Computed values

orthorhombic ordered ZnSe$_{0.75}$Te$_{0.25}$ in Pmm2, neutral selenium vacancy defect (v$_\text{Se}$) (site 1 of 2), simulation box of 32 atoms; MN12-SX; calculated largest E$_g$ near the Fermi energy 2.239 eV; calculated gap between the highest occupied and lowest unoccupied levels 2.239 eV
orthorhombic Ba$_3$SiCl$_2$ in Immm, neutral chlorine vacancy defect (v$_\text{Cl}$), simulation box of 30 atoms; PBE0; calculated largest E$_g$ near the Fermi energy 0.777 eV; calculated gap between the highest occupied and lowest unoccupied levels 0.777 eV; net magnetic moment of the simulation cell (spin only) 1 μB; maximum site-projected spin moment 0.029 μB
Hf2PtSe4Te2, sheet; HISS; calculated largest E$_g$ near the Fermi energy 1.129 eV; calculated gap between the highest occupied and lowest unoccupied levels 1.129 eV
HfS$_2$, 2D sheet; WC; calculated largest E$_g$ near the Fermi energy 1.153 eV; calculated gap between the highest occupied and lowest unoccupied levels 1.153 eV
ZrS3 in P21/m, V substituting for Zr, 1 in 8; GW (G₀W₀@r2SCAN); calculated largest E$_g$ near the Fermi energy 1.371 eV; calculated gap between the highest occupied and lowest unoccupied levels 1.371 eV [measured: undoped ZrS3 (ZrSe3 type, P21/m): optical gap 2.08 eV (single crystal, indirect exciton gap, E perpendicular to b, optical absorption)]
monoclinic SrAl$_4$O$_7$ in C2/c, copper substitutional on aluminum (Cu$_\text{Al}$) (site 2 of 2), 1 out of 16; DD-RSH-CAM (remark: doubtful); calculated largest E$_g$ near the Fermi energy 5.652 eV [measured: SrAl4O7 (C2/c): optical gap 5.11 eV (powder, doped with 15% Dy3+, combustion synthesis, UV absorption)]
orthorhombic MgFeAlO$_4$ in Imma, nitrogen substitutional on oxygen (N$_\text{O}$) (next to 2 Al, 1 Fe and 1 Mg), 1 out of 16; PBEsol (remark: doubtful); calculated largest E$_g$ near the Fermi energy 0.259 eV
Cs2SnSb2 in C2/c; SCAN+rVV10; calculated largest E$_g$ near the Fermi energy 0.812 eV; calculated gap between the highest occupied and lowest unoccupied levels 0.812 eV
KAs2 in C2/m; HSE06; calculated largest E$_g$ near the Fermi energy 1.060 eV; calculated gap between the highest occupied and lowest unoccupied levels 1.060 eV
tetragonal Cs$_5$AuO$_2$Se in P4/mmm; DSH; calculated largest E$_g$ near the Fermi energy 3.916 eV; calculated gap between the highest occupied and lowest unoccupied levels 3.916 eV
monoclinic GaAlBAs$_3$ in Pm, silicon substitutional on arsenic (Si$_\text{As}$) (site 6 of 6), 1 out of 24; HSE06; calculated largest E$_g$ near the Fermi energy 0.966 eV; calculated gap between the highest occupied and lowest unoccupied levels 0.000 eV
rhombohedral CsRbAuCl in R3m, strontium substitutional on rubidium (Sr$_\text{Rb}$), 1 out of 7; PBEsol; calculated largest E$_g$ near the Fermi energy 2.544 eV; calculated gap between the highest occupied and lowest unoccupied levels 0.000 eV
monoclinic ordered In$_{0.25}$Al$_{0.75}$P in Pm, neutral interstitial hydrogen atom (H$_\text{i}$), simulation box of 32 atoms; HSE06; calculated largest E$_g$ near the Fermi energy 1.379 eV; calculated gap between the highest occupied and lowest unoccupied levels 0.000 eV
monoclinic ordered Sc$_{0.125}$In$_{0.125}$Al$_{0.75}$N in C2/m, neutral antisite indium on the aluminum sublattice (In$_\text{Al}$) (site 2 of 3), simulation box of 32 atoms; HSE06; calculated largest E$_g$ near the Fermi energy 3.356 eV; calculated gap between the highest occupied and lowest unoccupied levels 3.356 eV
rhombohedral ZnPS$_3$ in R-3, selenium substitutional on sulfur (Se$_\text{S}$), 1 out of 24; HSE06+D3(BJ); calculated largest E$_g$ near the Fermi energy 3.262 eV; calculated gap between the highest occupied and lowest unoccupied levels 3.262 eV [measured: undoped ZnPS3 (C2/m): band gap 3.3 eV (optical absorption)]
TiO2-II in Pbcn, Te substituting for Ti, 1 in 8; GFN1-xTB (tight binding); calculated largest E$_g$ near the Fermi energy 1.010 eV; calculated gap between the highest occupied and lowest unoccupied levels 1.010 eV [measured: TiO2 (Pbcn): band gap 3.18 eV (powder, nanostructure, valence-loss EELS and UV-VIS diffuse reflectance)]
RbKAuP in Ama2, Si substituting for P, 1 in 8; LDA (remark: doubtful); calculated largest E$_g$ near the Fermi energy 0.506 eV
Ba3Hf2O7 in I4/mmm, Lu substituting for Hf, 1 in 4; HSE06; calculated largest E$_g$ near the Fermi energy 4.486 eV; calculated gap between the highest occupied and lowest unoccupied levels 0.299 eV; maximum site-projected spin moment 0.437 μB
Mg2CdHgSe4 in I-42m, Bi substituting for Se, 1 in 16; r2SCAN; calculated largest E$_g$ near the Fermi energy 0.580 eV; calculated gap between the highest occupied and lowest unoccupied levels 0.000 eV
trigonal ordered SnS$_{1.6}$Se$_{0.4}$ in P-3m1, germanium substitutional on tin (Ge$_\text{Sn}$) (site 1 of 3), 1 out of 15; HSE06+D3(BJ); calculated largest E$_g$ near the Fermi energy 1.344 eV; calculated gap between the highest occupied and lowest unoccupied levels 1.344 eV [measured: undoped SnS1.6Se0.4 (alloy, P-3m1): optical gap 1.9 eV (300 K, piezoreflectance)]
monoclinic ordered Mg$_{0.25}$Cd$_{0.375}$Zn$_{0.375}$S in Pm, neutral antisite zinc on the cadmium sublattice (Zn$_\text{Cd}$) (site 1 of 3), simulation box of 32 atoms; HISS; calculated largest E$_g$ near the Fermi energy 3.399 eV; calculated gap between the highest occupied and lowest unoccupied levels 3.399 eV
cubic CsKSiH$_6$ in F-43m, antimony substitutional on silicon (Sb$_\text{Si}$), 1 out of 8; HSE06; calculated largest E$_g$ near the Fermi energy 2.158 eV; maximum site-projected spin moment 0.071 μB
chalcopyrite AgInSe$_2$ in I-42d, arsenic substitutional on indium (As$_\text{In}$), 1 out of 8; HSE06; calculated largest E$_g$ near the Fermi energy 0.841 eV; calculated gap between the highest occupied and lowest unoccupied levels 0.841 eV [measured: undoped AgInSe2 (chalcopyrite, I-42d): band gap 1.24 eV]
cubic NaAu$_3$TiTe$_4$ in P-43m, selenium substitutional on tellurium (Se$_\text{Te}$), 1 out of 16; HSE06; calculated largest E$_g$ near the Fermi energy 1.390 eV; calculated gap between the highest occupied and lowest unoccupied levels 1.390 eV
rhombohedral MgBiO$_3$ in R-3; HSE06; calculated largest E$_g$ near the Fermi energy 1.796 eV; calculated gap between the highest occupied and lowest unoccupied levels 1.796 eV
rhombohedral YScAl$_2$N$_4$ in R3m, lead substitutional on yttrium (Pb$_\text{Y}$), 1 out of 4; optPBE-vdW; calculated largest E$_g$ near the Fermi energy 0.254 eV; calculated gap between the highest occupied and lowest unoccupied levels 0.000 eV
FeSi-type RuSi in P2$_1$3, gold substitutional on silicon (Au$_\text{Si}$), 1 out of 16; HSE06; calculated largest E$_g$ near the Fermi energy 0.260 eV; calculated gap between the highest occupied and lowest unoccupied levels 0.000 eV [measured: undoped RuSi (P213): band gap 0.26 eV (electrical transport)]
RbLiCrO4 in P63, Pt substituting for Li, 1 in 6; evGW@r2SCAN; calculated largest E$_g$ near the Fermi energy 4.485 eV; calculated gap between the highest occupied and lowest unoccupied levels 4.485 eV
monoclinic TiGeO$_4$ in Cm, neutral oxygen vacancy defect (v$_\text{O}$) (site 7 of 8), simulation box of 36 atoms; PBEsol0; calculated largest E$_g$ near the Fermi energy 3.648 eV; calculated gap between the highest occupied and lowest unoccupied levels 3.648 eV
rhombohedral CdCrF$_6$ in R-3, silver substitutional on cadmium (Ag$_\text{Cd}$), 1 out of 4; r2SCAN+rVV10; calculated largest E$_g$ near the Fermi energy 1.153 eV; calculated gap between the highest occupied and lowest unoccupied levels 0.000 eV
rhombohedral Cd$_2$Zn$_5$S$_5$Se$_2$ in R3m; HSE06; calculated largest E$_g$ near the Fermi energy 2.433 eV; calculated gap between the highest occupied and lowest unoccupied levels 2.433 eV
orthorhombic NaNb$_3$O$_8$ in Ibam; DD-PBE0; calculated largest E$_g$ near the Fermi energy 3.865 eV; calculated gap between the highest occupied and lowest unoccupied levels 3.865 eV